{"formula": "Sc₂O₂S (scandium oxysulfide)", "sg": "P3̄m1", "case": "uniaxial strain ε = -3% along [0001]", "experimental value": "unstrained Sc2O2S (P63/mmc): volume = 13.43 Å³/atom (diffraction)", "xc": "PET-OMat-S+D3(BJ) (machine-learned potential)", "volume [Å³/atom]": 13.2}